Simulation summary

r2SCAN run on Ti6Ga2N (P4/mmm, No. 123) finished: average volume per atom = 14.8 A^3/atom
SevenNet-l3i5 (machine-learned potential) run on Mg2Zn8Se2TeS7 (Pm, No. 6) finished: average volume per atom = 22.4 A^3/atom
r2SCAN+D3(BJ) run on Sc2ZrO (Cmmm, No. 65) finished: average volume per atom = 17.3 A^3/atom
PBEsol run on ErRu2Sn (I4/mmm, No. 139) finished: average volume per atom = 17.0 A^3/atom
MACE-MPA-0 (machine-learned potential) run on FeN2 (iron dinitride) (Pnnm, No. 58) (remark: doubtful: it relaxed to a cell whose proportions differ from the given one's by over 8%) finished: average volume per atom = 7.9 A^3/atom
SevenNet-0 (machine-learned potential) run on PrRuSi2 (P2_1/m, No. 11) finished: average volume per atom = 18.8 A^3/atom [measured: volume = 18.32 Å³/atom (diffraction)]
r2SCAN+SOC run on ZnLaSn (I4/mmm, No. 139) finished: average volume per atom = 26.5 A^3/atom
HSE06 run on ordered Pb4Se1.5S1.5 (C2/m, No. 12) finished: average volume per atom = 28.5 A^3/atom
r2SCAN run on ordered Ge0.75Si0.25 (Pmm2, No. 25) finished: average volume per atom = 22.0 A^3/atom
PET-MAD-S 1.6+D3(BJ) (machine-learned potential) run on MgMoO4 (C2/c) finished: average volume per atom = 11.6 A^3/atom [measured: MgMoO4 (C2/m): volume = 13.23 Å³/atom (293 K, diffraction)]
MACE-MPA-0 (machine-learned potential) run on Ti5Mn3In (Imm2, No. 44) finished: average volume per atom = 15.0 A^3/atom
MACE-MPA-0 (machine-learned potential) run on Co4Pt3Ni (Immm) finished: average volume per atom = 12.9 A^3/atom